First-principles data

Calculations on BPS4 (space group I222) with GLLB-SC yield a calculated lowest direct band-gap energy E_dir of 3.848 eV. Experimentally, BPS4 (alloy, Ibam) has a band gap of 3.3 eV (UV-vis-NIR spectroscopy).
With PET-MAD-S 1.6 (machine-learned potential), we obtain for C-type La2O3 (+1.6% isotropic strain within the (111) plane) a strain energy of 4.715 meV atom⁻¹ and a mean in-plane stress (negative in compression) of 2.560 GPa.